Computed values

crystal; symmetry; system; method; mean atomic volume [Å^3/atom]; lab value
Sr4SnO5; P21/c; -; r²SCAN; 18.1; -
Cu4PdO5; C2/c; -; HSE; 11.2; -
Na3TbHfO5; P-1; -; r²SCAN; 13.0; -
AgMnSbO4F2; P21/c; -; r2SCAN+U; 12.2; -
Ta5N3; Pca21; -; r²SCAN; 12.7; -
WOI2; Pm; -; r2SCAN+rVV10; 32.5; -
HfNbCu2; P-1; -; r²SCAN; 15.5; -
IrWSe5; P1; -; r2SCAN+rVV10; 21.9; -
Li2MnN2; Ibam; -; r²SCAN; 10.0; -
CaGa2WTe6; P1; -; r²SCAN; 33.0; -
CuHg3AlO5; P21; -; r2SCAN+rVV10; 13.7; -
Sr3Au2O4; P42/nmc; -; r²SCAN; 18.6; -
Ga2ZrO5; P2/c; -; r²SCAN; 10.5; -
MoCoPd3P5; P21/m; -; r2SCAN+rVV10; 14.2; -
ScSi2O6; C2/m; -; r²SCAN; 13.9; -
Sr2LaScO5; P21212; -; r²SCAN; 15.5; -
Cu2TiO5; P63/mmc; -; r²SCAN; 11.6; -
Co3Cu5; R-3m; -; r²SCAN; 11.2; -
VTe3; Cmcm; -; r2SCAN+rVV10; 25.2; -
Zn3MnVN4; Pmn21; -; r²SCAN; 11.9; -
LiCa2Mn2P3; Cmcm; -; r²SCAN; 19.4; -
NaAl(CO3)2; R-3; -; r²SCAN; 9.7; -
barium disulfide (BaS2); I4/mcm; -; HSEsol; 26.6; BaS2 (C2/c): volume 29.04 Å³/atom (diffraction)
sodium antimonate (NaSbO3); Ima2; no spin; r²SCAN; 17.4; NaSbO3 (R-3): volume 12.92 Å³/atom (diffraction)
Co2FeRuS5; Cm; -; r2SCAN+rVV10; 16.5; -
Sr4HfTiO8; P4/mbm; -; r²SCAN; 14.3; -
AgC2Sb; Immm; -; r2SCAN+rVV10; 16.7; -
ZrNiAl-type ScRuSi; -; -; r²SCAN; 15.3; -
GaNbMoO7; P-1; -; r2SCAN+rVV10; 11.1; -
Y2NiBC2; P4/nmm; -; r²SCAN; 13.6; -
Ba3Zn2O5; P21/m; -; r2SCAN+rVV10; 16.3; -
B3O3N; Cm; -; r²SCAN; 10.6; -